compound & space group & system & observed & functional & remark & result \\
\hline
Rh2BaSiS6 & P1 & - & - & r2SCAN & - & magnetic moment per atom 0.00 μB/atom \\
MnB4 & Pnnm & - & - & r2SCAN & - & G 263 GPa; elastic modulus 602 GPa \\
Ca2FeCu2ZnAs4 & P3m1 & - & - & r2SCAN & - & largest atom-resolved magnetic moment 3.19 Bohr magnetons; magnetic polarization J 0.00 T; abs(P(EF)) 0.00 %; E(lowest non-FM order) − E(FM) -191 meV per magnetic atom \\
Nb3S4 & Pnnm & - & Nb3S4 (P63/m): band gap 0 eV (a metal, no gap) & r²SCAN+rVV10 & - & computed band gap Eg 0.00 eV \\
Al2MgO4 & R3m & - & Al2MgO4 (Fd-3m): shear modulus 106 GPa (294 K, impulse excitation of vibration); Al2MgO4 (spinel, Fd-3m): Young's modulus 272 GPa (293 K) & r2SCAN & - & G 75 GPa; elastic modulus 199 GPa \\
Cs2Mg2Be3F12 & P213 & (100) surface & - & r2SCAN & - & surface energy γ 0.60 J/m^2 \\
Pb2Cd4HfO8 & I4/mmm & - & - & r2SCAN & - & magnetic moment per atom 0.00 μB/atom \\
PdMn4 & I4/m & - & - & r2SCAN & - & crystallographic density Dx 7.38 g/cm³; E_hull (compound itself excluded from the hull) 5 meV per atom; energy of cohesion 3.62 eV/atom; DOS(EF) 0.45 per eV per atom \\
TaHf12Sr4TlO32 & R-3 & - & - & HSE06 & - & magnetic moment per atom 0.00 μB/atom \\
CrYS3 & Pnma & (001) slab & - & r²SCAN+rVV10 & - & surface energy γ 1.07 J/m^2 \\
Si5O25P6 & R-3 & - & - & r2SCAN & - & G 71 GPa; elastic modulus 169 GPa \\
Rb2SrBeH6 & P1 & - & - & r2SCAN & - & atomic volume 16.3 Å³/atom \\
Cr9Cd3S16 & P-4m2 & - & - & r2SCAN & - & crystallographic density Dx 4.09 g/cm³; energy of cohesion 3.93 eV/atom \\
NiV3Sb5 & Cmc21 & - & - & r²SCAN+rVV10 & - & formation energy -0.18 eV/atom \\
CaCuNiTe3 & P21/m & - & - & r2SCAN & - & atomic volume 25.1 Å³/atom \\
BiAg5SeS3 & P21 & - & - & r²SCAN+rVV10 & - & crystallographic density Dx 7.52 g/cm³; E_hull (compound itself excluded from the hull) 12 meV per atom; energy of cohesion 3.22 eV/atom; DOS(EF) 0.01 per eV per atom \\
HoCrTeO6 & P-31c & - & - & r²SCAN+U & 4f moments left out & magnetic moment per atom 0.00 μB/atom \\
Al5Mn8V11 & P4/nmm & - & - & r2SCAN & - & computed band gap Eg 0.00 eV \\
Cr6Al13Li9O30 & P2/m & - & - & r²SCAN+U & - & formation energy -2.84 eV/atom \\
Ta5O7 & P4/mmm & - & - & r²SCAN+rVV10 & - & formation energy -2.54 eV/atom \\
Ruddlesden-Popper Sr3Mo2O7 & I4/mmm & no spin & - & r²SCAN+rVV10 & - & atomic volume 13.3 Å³/atom \\
Co4Nb5Ge & Imma & - & - & r2SCAN & - & atomic volume 14.6 Å³/atom \\
Ag5Au3Te4 & I41 & - & - & r²SCAN+rVV10 & - & magnetic moment per atom 0.00 μB/atom \\
VCrAgO4 & Pmmn & - & - & r²SCAN+U & - & crystallographic density Dx 5.10 g/cm³; E_hull (compound itself excluded from the hull) 136 meV per atom \\